low cristobalite (SiO2) by LDA => unit-cell edge length a 4.921 Å, length of lattice vector c 6.819 Å; vs observed: a = 4.97, c = 6.92 Å (α cristobalite)
Ga2SeS (P-6m2), Sn substituting for Ga (next to 1 Ga and 3 Se), 1 in 16 by PBE+D3(BJ) => unit-cell edge length a 3.717 Å, length of lattice vector c 15.62 Å, mean dopant–neighbour distance over the 4 closest atoms 2.634 Å, change in average atomic volume 1.034 %
Sr2HfTiO6 (I4/m) by PBE => unit-cell edge length a 5.670 Å, length of lattice vector c 8.121 Å, crystallographic density Dx 6.329 g/cc, nearest-neighbor distance averaged over all atoms 2.123 Å, shortest interatomic contact 1.982 Å
InGaS2 (P-6m2, hexagonal), Br_S center (next to 3 In), 25% Br substitution by PBE+D3(BJ) => unit-cell edge length a 3.703 Å, length of lattice vector c 16.27 Å, mean dopant–neighbour distance over the 3 closest atoms 2.871 Å, change in average atomic volume 1.104 %
Hf2GeSiO8 (I-4), Nb substituting for Hf (site 1 of 2), 1 in 4 by PBEsol => unit-cell edge length a 4.779 Å, length of lattice vector c 10.34 Å, mean dopant–neighbour distance over the 8 closest atoms 2.165 Å, change in average atomic volume -0.614 %
corderoite (Hg3S2Cl2) (I2_13, cubic), Se_S center, 1/8 substitution by r²SCAN => unit-cell edge length a 9.069 Å, mean dopant–neighbour distance over the 3 closest atoms 2.528 Å, change in average atomic volume 0.600 %
tetragonal LaOCl, As_O center, 1/8 substitution by PBE => unit-cell edge length a 4.317 Å, length of lattice vector c 6.855 Å, mean dopant–neighbour distance over the 4 closest atoms 2.740 Å, change in average atomic volume 7.250 %
MgZnSe2 (P-4m2, tetragonal), In_Mg center, 1/8 substitution by PBE => unit-cell edge length a 4.162 Å, length of lattice vector c 5.936 Å, mean dopant–neighbour distance over the 4 closest atoms 2.723 Å, change in average atomic volume 2.050 %
InGa2Al2Sb5 (R3m, rhombohedral), Ge_Sb center (next to 4 Ga), 20% Ge substitution by PBE => unit-cell edge length a 4.386 Å, length of lattice vector c 54.25 Å, mean dopant–neighbour distance over the 4 closest atoms 2.575 Å, change in average atomic volume -3.976 %
TiBi2AlO6 (R-3, rhombohedral) by PBEsol => unit-cell edge length a 5.540 Å, length of lattice vector c 12.90 Å, crystallographic density Dx 8.552 g/cc, nearest-neighbor distance averaged over all atoms 2.027 Å, shortest interatomic contact 1.918 Å
Ga4SbAs3 (P-43m, cubic) by PBE => unit-cell edge length a 5.871 Å
Mg2Hf3O8 (P63mc) by r²SCAN => unit-cell edge length a 6.290 Å, length of lattice vector c 9.289 Å
RbNaH2O2 (Pm, monoclinic) by PBEsol => unit-cell edge length a 4.206 Å, cell parameter along the b axis 4.028 Å, length of lattice vector c 5.923 Å
B2 ZrRu (Pm-3m, cubic) by PBEsol => unit-cell edge length a 3.232 Å, crystallographic density Dx 9.455 g/cc, nearest-neighbor distance averaged over all atoms 2.799 Å, Zr–neighbour distance averaged over the 8 closest atoms 2.799 Å; vs observed: a = 3.25 Å (diffraction)
AlB2-type TiB2 by PBEsol => unit-cell edge length a 3.018 Å, length of lattice vector c 3.185 Å, crystallographic density Dx 4.592 g/cc, nearest-neighbor distance averaged over all atoms 1.949 Å, Ti–neighbour distance averaged over the 12 closest atoms 2.361 Å; vs observed: a = 3.028, c = 3.228 Å, density = 4.5 g/cm³ (pore-free)
Au5CuSn6 (R-3, rhombohedral) by r²SCAN => unit-cell edge length a 7.509 Å, length of lattice vector c 16.44 Å
Ca2PtZn (Amm2, orthorhombic) by PBE => unit-cell edge length a 4.346 Å, cell parameter along the b axis 4.234 Å, length of lattice vector c 10.81 Å, crystallographic density Dx 5.687 g/cc, nearest-neighbor distance averaged over all atoms 2.821 Å, shortest interatomic contact 2.570 Å
Ge3Si5 (P3m1, trigonal), As_Ge center (site 3 of 3), 1/12 substitution by PBE => unit-cell edge length a 3.936 Å, length of lattice vector c 12.93 Å, mean dopant–neighbour distance over the 4 closest atoms 2.464 Å, change in average atomic volume 0.070 %
Pb3As2O8 (C2) by PBEsol => unit-cell edge length a 9.389 Å, cell parameter along the b axis 6.268 Å, length of lattice vector c 7.468 Å, crystallographic density Dx 7.565 g/cc, nearest-neighbor distance averaged over all atoms 1.878 Å, β (conventional cell) 116.1 degrees; vs observed: Pb3As2O8 (phase not stated): density = 7.8 g/cm³ (given as specific gravity)
SnGe5Si2 (P3m1, trigonal), Bi_Sn center, 1/4 substitution by PBE => unit-cell edge length a 4.113 Å, length of lattice vector c 13.51 Å, mean dopant–neighbour distance over the 4 closest atoms 2.712 Å, change in average atomic volume 1.281 %
Sc4Y3N7 (C2/m, monoclinic), Ca_Sc center (site 2 of 2), 8.33% Ca substitution by r²SCAN => unit-cell edge length a 11.01 Å, cell parameter along the b axis 3.333 Å, length of lattice vector c 9.959 Å, mean dopant–neighbour distance over the 6 closest atoms 2.437 Å, change in average atomic volume 1.232 %
CuBiOTe (P4/nmm), Mn substituting for Cu, 1 in 8 by PBEsol => unit-cell edge length a 4.006 Å, length of lattice vector c 9.592 Å, mean dopant–neighbour distance over the 8 closest atoms 2.762 Å, change in average atomic volume 1.056 %
ZrTi2N3 (C2/m, monoclinic), Mo_Zr center, 1/5 substitution by PBE => unit-cell edge length a 5.346 Å, cell parameter along the b axis 9.253 Å, length of lattice vector c 3.081 Å, mean dopant–neighbour distance over the 6 closest atoms 2.214 Å, change in average atomic volume -1.417 %
RhCu5Al6 (Pmmm, orthorhombic) by PBEsol => unit-cell edge length a 2.998 Å, cell parameter along the b axis 6.022 Å, length of lattice vector c 8.594 Å